First-principles data

Within r2SCAN meta-GGA, rhombohedral Al₄BAs₃Sb₂ (R3m, No. 160) is found to have a volume of 23.7 Å³/atom.

rhombohedral Al₅P₃AsSb (R3m, No. 160) was studied in HISS, where its volume equals 22.4 Å³/atom.

Within DFT (PBEsol), tetragonal Co₂RuSi₂ (I4/mmm, No. 139) (biaxially strained by -1% in the (001) plane) is found to have a volume of 11.9 Å³/atom.

rhombohedral Ga₅P₂As₂Sb (R3m, No. 160) (biaxially strained by +1% in the (101̄0) plane) was studied in GFN1-xTB (tight binding), where its volume equals 24.6 Å³/atom.

Y2H2SeS3 (Pm) was studied in HSE06+D3(BJ), where its volume equals 20.9 Å³/atom.

tetragonal MgTaPt₂ (P4/mmm, No. 123) was studied in DFT-LDA, where its volume equals 15.4 Å³/atom.

Within rev-vdW-DF2, 1T-zirconium disulfide is found to have a volume of 22.4 Å³/atom.

orthorhombic Pb₄S₃Te (Cmmm, No. 65) was studied in LAK, where its volume equals 30.4 Å³/atom.

tetragonal TiZnIn₂ (P4/mmm, No. 123) was studied in WC, where its volume equals 18.3 Å³/atom.

monoclinic AuAlS₂ (C2/c, No. 15) was studied in DFT (PBEsol), where its volume equals 18.6 Å³/atom.

Within HSE06 hybrid DFT, ZrScAg8 (P4/m) is found to have a volume of 18.1 Å³/atom.

Within PET-OMat-S (machine-learned potential), NbPt4 (I4/m) is found to have a volume of 15.9 Å³/atom.

orthorhombic MgHg₂Zn₂Te₅ (Imm2, No. 44) was studied in DFT (PBEsol), where its volume equals 31.5 Å³/atom.

Within DFT-LDA, monoclinic palladium diselenide (PdSe₂) (P2₁/c, No. 14) (biaxially strained by -1% in the (001) plane) is found to have a volume of 19.7 Å³/atom. In experiments on unstrained PdSe2 (Pbca), the volume is 21.20 Å³/atom (diffraction).

tetragonal LaCr₂Si₂C (P4/mmm, No. 123) (under uniaxial strain of -0.5% in the [001] direction) was studied in HSE06 hybrid DFT, where its volume equals 14.2 Å³/atom.

Ir2PdCd3 (Cmmm) was studied in SevenNet-0 (machine-learned potential), where its volume equals 17.2 Å³/atom.